DFT results

At the rVV10 level, celestine (SrSO4) [Pnma] shows a unit cell dimension a of 8.394 Å, a b of 5.388 Å and a c-axis lattice parameter of 6.907 Å. In the lab, it shows a = 8.354, b = 5.346, c = 6.867 Å (diffraction, on the paper's own axes).
According to PBE0, Hg₃Tl₂Te₄ [C2/c] (geometry: r2SCAN-rVV10) has a calculated electronic band gap of 1.91 eV. In the lab, it shows an optical gap of 0.9 eV (at an unstated temperature).
According to HSE06, corrected for spin-orbit coupling, PbSiO₃ [P2/c] has a formation energy per atom of -2.17 eV/atom. In the lab, it shows a formation enthalpy of -273.83 kcal/mol (alamosite).
According to revPBE+D3, filled skutterudite Fe₄CeP₁₂ has a spin moment of cerium of 0.00 μB.
According to r²SCANh, orthorhombic PbCsBr₃ has an εs of 23.2. In the lab, it shows a static permittivity of 20.5 (MHz dielectric measurement).
At the revTPSS level, Laves phase Bi₂Cs shows a longitudinal wave velocity vl of 2.43 km/s, a shear sound velocity of 1.26 km/s and a θ_Debye of 125 K. Experimentally, it has a Debye temperature of 123 K (single crystal, calorimetric, low-temperature specific heat).
According to r²SCAN+rVV10, Ca3Al2Si3O12 [Ia-3d] has a shear modulus of a randomly oriented polycrystal of 110 GPa, an effective isotropic Young modulus Y of 274 GPa, an aggregate Poisson's ratio of 0.239, a C11 of 333 GPa, a C12 of 95.8 GPa and a C13 of 95.8 GPa. Experimentally, it has a shear modulus of 104 GPa (garnet), a Poisson's ratio of 0.237 (grossular garnet, 300 K, isotropic average from elastic moduli), a C11 of 321.7 GPa (grossular, garnet, single crystal, 298 K, 99 mol% grossular) and a C12 of 91.2 GPa (grossular, garnet, single crystal, 298 K, 99 mol% grossular).
At the G0W0@r²SCAN level, alpha-Cs3Sb2Cl9 [P321] (on the r2SCAN+rVV10 structure) shows a calculated Eg^dir of 3.99 eV. Measurements on Cs3Sb2Cl9 (orthorhombic beta phase, Pnma) find an optical gap of 2.98 eV (UV-vis diffuse reflectance).
At the PET-MAD, harmonic, on a structure that the potential relaxed and DFT didn't level, Cs2SnI6 [Fm-3m] (remark: without LO-TO splitting) shows an ω_max(Γ) of 158 cm⁻¹.
According to r²SCAN0, KH3Se2O6 [Pbcn] has an average volume per atom of 13.2 Å3/atom.
According to optB86b-vdW, zinc-blende CdS [F-43m] has a longitudinal wave velocity vl of 4.10 km/s, a shear sound velocity of 1.81 km/s and a θ_Debye of 205 K. In the lab, CdS (hexagonal, class 6mm, P63mc) shows a transverse speed of sound of 1800 m/s (piezoelectrically stiffened shear mode v4D). In the lab, CdS (hexagonal, point group 6mm, P63mc) shows a longitudinal speed of sound of 4500 m/s (single crystal, extensional mode). In the lab, CdS (wurtzite, P63mc) shows a Debye temperature of 219.32 K (from elastic constants).
According to optB88-vdW, CsSbSe₂ [P2₁/c] has an average volume per atom of 35.9 Å3/atom. Experimentally, it has a volume of 35.65 Å³/atom (diffraction).
According to PET-MAD (a learned potential that was trained on r²SCAN), at its own relaxed structure and not DFT's, CdI2-type MgI₂ has an average volume per atom of 35.6 Å3/atom. When it is measured, the volume is 34.18 Å³/atom (150 K, diffraction).
At the PBEsol+U level, corundum-type Nb₂Co₄O₉ (using r2SCAN+D4 cell and atomic positions) (remark: on the structure from r²SCAN+D4, of the electrons alone, at long wavelengths) shows an index of refraction (n) of 2.50 and a birefringence δ of 0.115.
According to MS2, phenacite (Be₂SiO₄) has a bulk modulus K of 190 GPa. In experiments on Be2SiO4 (R-3), the bulk modulus is 201 GPa (high-pressure X-ray diffraction).
According to MACE-MPA-0 (a learned potential that was trained on PBE), at its own relaxed structure and not DFT's, Cr₂₃C₆ [Fm3̄m] has an average volume per atom of 10.1 Å3/atom. Measurements on it find a volume of 10.41 Å³/atom (diffraction).
At the r²SCAN+D3 level, B2 RhHo (remark: 4f moments left out) shows a spin moment of rhodium of 0.00 μB.
At the PBE0 level, rock-salt NaCl [Fm-3m] shows a shear modulus of a randomly oriented polycrystal of 15.4 GPa, an effective isotropic Young modulus Y of 38.3 GPa, an aggregate Poisson's ratio of 0.246, a C11 of 51.2 GPa, a C12 of 12.1 GPa and a C13 of 12.1 GPa. In the lab, NaCl (Fm-3m) shows a shear modulus of 14.4 GPa (halite, 298 K, Voigt-Reuss-Hill average), a Young's modulus of 39.96 GPa, a Poisson's ratio of 0.252 (rock salt, 295 K, Hill average of measured single-crystal constants, ultrasonic pulse), a C11 of 48.6 GPa (single crystal, 298 K) and a C12 of 12.4 GPa (cubic, single crystal).
According to RPBE, alpha-PbCsCl₃ has a C33 of 39.1 GPa, a C44 of 5.7 GPa and a C66 of 5.7 GPa. In the lab, it shows a C44 of 5.04 GPa (by ultrasound).
According to r²SCAN+rVV10, filled skutterudite Fe₄LaSb₁₂ has a spin moment of iron of 1.04 μB.
According to B3LYP, brownmillerite Fe₂Ca₂O₅ has a calculated electronic band gap of 3.22 eV.
According to PBE+D3, cubic perovskite CoRbF₃ has an εs of 7.9. As measured, it has a static permittivity of 6.14 (capacitance at 100 kHz).
According to mBJ, orthoferrite FeSmO₃ [Pnma] (at the r2SCAN+U geometry) (remark: 4f levels left out) has a calculated electronic band gap of 2.63 eV. In the lab, FeSmO3 (Pnma) shows an optical gap of 2.06 eV.
At the B3LYP level, FeSi-type OsSi shows a unit cell dimension a of 4.825 Å. As measured, it has a = 4.731 Å (powder diffraction).
At the RPBE level, ulexite (NaCaB₅O₆(OH)₆·5H₂O) shows an average volume per atom of 9.7 Å3/atom. In the lab, NaCaB5O6(OH)6·5H2O (P-1) shows a volume of 8.61 Å³/atom (diffraction).
According to optB88-vdW, rock-salt ZrN [Fm-3m] has an average volume per atom of 12.1 Å3/atom. Experimentally, it has a volume of 11.99 Å³/atom (diffraction).
According to PBE0, orthorhombic AlGdO₃ has a formation energy per atom of -3.42 eV/atom. When it is measured, the formation enthalpy is -1785 kJ/mol (perovskite, 298 K).
At the revPBE+D3 level, Nb₂C [Pnma] shows a formation energy per atom of -0.52 eV/atom. In the lab, Nb2C (α, orthorhombic) shows a formation enthalpy of -191.5 kJ/mol.
At the LAK level, cubic Y2O3 [Ia-3] shows a shear modulus of a randomly oriented polycrystal of 66.0 GPa, an effective isotropic Young modulus Y of 172 GPa, an aggregate Poisson's ratio of 0.303, a C11 of 219 GPa, a C12 of 108 GPa and a C13 of 108 GPa. In experiments on it, the shear modulus is 66.3 GPa (cubic), the Young's modulus is 181.1 GPa (polycrystal, 293 K), the Poisson's ratio is 0.3, the C11 is 233 GPa (cubic, single crystal, 298 K) and the C12 is 112.4 GPa (single crystal, 295 K, Brillouin spectroscopy).
At the r²SCANh level, c-Hf₃N₄ shows a unit cell dimension a of 6.700 Å. Measurements on it find a = 6.702 Å (powder).
According to r²SCAN+D3, AlSb [F-43m] has a unit cell dimension a of 6.149 Å. When it is measured, a = 6.136 Å (298 K).
At the r²SCAN0 level, TlPbI3 [Cmcm] shows a formation energy per atom of -0.82 eV/atom.